DFT results

Q: What does GGA-PBE give for HfSiO4 [F-43m] (remark: without LO-TO splitting)?
A: The highest phonon wavenumber at q = 0 (without LO–TO splitting) is 1055 1/cm.
Experiment gives HfSiO4 (I41/amd) a highest zone-centre phonon of 1018 cm⁻¹ (Raman spectroscopy).

Task: estimate the GGA-PBEsol result for MnAl2Te4 [Fmm2, orthorhombic] ((001) biaxial strain, ε = -0.8%).
Answer: me* 0.69 mₑ

Task: estimate the GGA-PBE result for ordered In1.25Al0.75NP [P3m1, trigonal] ((0001) biaxial strain, ε = +3%).
Answer: unit-cell parameter a 3.859 Å, c-axis lattice parameter 24.27 Å, density ρ 4.430 g cm⁻³, average nearest-neighbor distance ⟨dNN⟩ 2.236 Å, shortest In nearest-neighbour distance 2.182 Å and maximum distance from In to its first-shell neighbors 2.481 Å

Task: estimate the PET-MAD-S 1.6+D3(BJ) (machine-learned potential) result for LaOBiS2 [P4/nmm] (+0.75% uniaxial strain along [110]).
Answer: ΔE vs. the undeformed cell 0.536 meV/atom and uniaxial stress (tension positive) 1.034 GPa

Q: What does GGA-PBEsol give for a sheet of GeBi2Te4 (+2% uniaxial strain along a shortest lattice vector, other dimensions held)?
A: The me* is 0.11 mₑ.

Task: estimate the PET-OMAD-S (machine-learned potential) result for ordered Sn0.3Si0.7 [R3m, rhombohedral] ((0001) biaxial strain, ε = -1%).
Answer: ΔE vs. the undeformed cell 2.087 meV/atom and average in-plane stress (σxx + σyy)/2 (tensile > 0) -1.409 GPa

Task: estimate the MACE-MPA-0 (machine-learned potential) result for HfSnO4 [P4/mmm, tetragonal].
Answer: formation energy per atom -2.61 eV/atom

Task: estimate the rev-vdW-DF2 result for MnPSe3 [R-3] (+4.5% shear strain between [11-20] and [1-100]) (remark: doubtful).
Answer: hole effective mass mh* harmonically averaged over directions 1.028 mₑ

Q: What does GGA-PBE give for HfSi2O6 [C2, monoclinic] ((001) biaxial strain, ε = -0.8%)?
A: The hole effective mass mh* harmonically averaged over directions is 3.613 mₑ, the ΔE vs. the undeformed cell is 0.671 meV/atom and the average in-plane stress (σxx + σyy)/2 (tensile > 0) is -0.555 GPa.

Task: estimate the MS2 result for L12 Pt3Sn [Pm-3m, cubic].
Answer: electronic density of states near the Fermi level (within about 0.2 eV) 0.301 states/eV per atom and Fermi-surface average of vF 3.219 10⁵ m/s

Task: estimate the SevenNet-0 (machine-learned potential) result for W3GeV5 [Fmm2, orthorhombic].
Answer: atomic volume 14.4 Å³/atom

Task: estimate the PBE+U result for Eu2FeB4 [Ibam, orthorhombic].
Answer: highest spin magnetic moment among all atomic sites 6.710 μ_B

Task: estimate the WC result for a sheet of Mn4Se3Te (+1.5% uniaxial strain along a shortest lattice vector).
Answer: electronic density of states near the Fermi level (within about 0.2 eV) 0.432 states/eV per atom, degree of spin polarisation around EF 43.17 % and highest spin magnetic moment among all atomic sites 1.594 μ_B

Task: estimate the GGA-PBEsol result for ordered Mg0.5Cd0.25Zn0.25O [Pm, monoclinic] (strained +1.12% in shear between [001] and [010]).
Answer: ΔE vs. the undeformed cell 0.153 meV/atom and shear stress τ 0.337 GPa

Q: What does LDA give for FeB-type TiSi (-1% uniaxial deformation along [100])?
A: The maximum distance from Ti to its first-shell neighbors is 2.712 Å and the mean lateral strain ε_lat is 0.272 %.

Q: What does PBE+D3(BJ) give for a sheet of Bi3SbTe6?
A: The CBM depth below vacuum is 4.16 eV.

Q: What does PBEsol0 give for CuAlBr4 [Cmmm, orthorhombic]?
A: The calculated smallest valence-to-conduction band gap at the same k-point is 2.021 eV.
Experiment gives CuAlBr4 (P-42c) an optical gap of 4.39 eV (powder, diffuse reflectance onset).

Task: estimate the GGA-PBE result for Li3HgB4C4 [P2/m, monoclinic].
Answer: density ρ 4.521 g cm⁻³, average nearest-neighbor distance ⟨dNN⟩ 1.904 Å, unit-cell parameter a 4.753 Å, cell parameter along the b axis 2.758 Å, c-axis lattice parameter 8.761 Å and β angle of the conventional unit cell 90.36 deg

Q: What does SevenNet-0 (machine-learned potential) give for ordered Ge0.75Si0.25O2 [R-3, rhombohedral]?
A: The atomic volume is 8.5 Å³/atom.

Task: estimate the GGA-PBE result for LiCo2GaO4 [C2/m, monoclinic] (at 4 gigapascals).
Answer: atomic volume 9.6 Å³/atom

Q: What does LDA give for θ-CuGa2 ((001) biaxial strain, ε = +4.5%)?
A: The electronic density of states near the Fermi level (within about 0.2 eV) is 0.309 states/eV per atom and the average in-plane stress (σxx + σyy)/2 (tensile > 0) is 5.739 GPa.

Q: What does GGA-PBEsol give for TiMoSi2 [P21/m, monoclinic] (-3.6% uniaxial deformation along [001])?
A: The calculated E_gap is 0.00 eV.

Task: estimate the SevenNet-0 (machine-learned potential) result for InGeSbTe4 [I-4m2, tetragonal].
Answer: atomic volume 32.0 Å³/atom

Task: estimate the TPSS result for RuRhAl2 [P4/mmm, tetragonal] (-1% uniaxial deformation along [110]).
Answer: electronic density of states near the Fermi level (within about 0.2 eV) 0.409 states/eV per atom and Fermi-surface average of vF 5.488 10⁵ m/s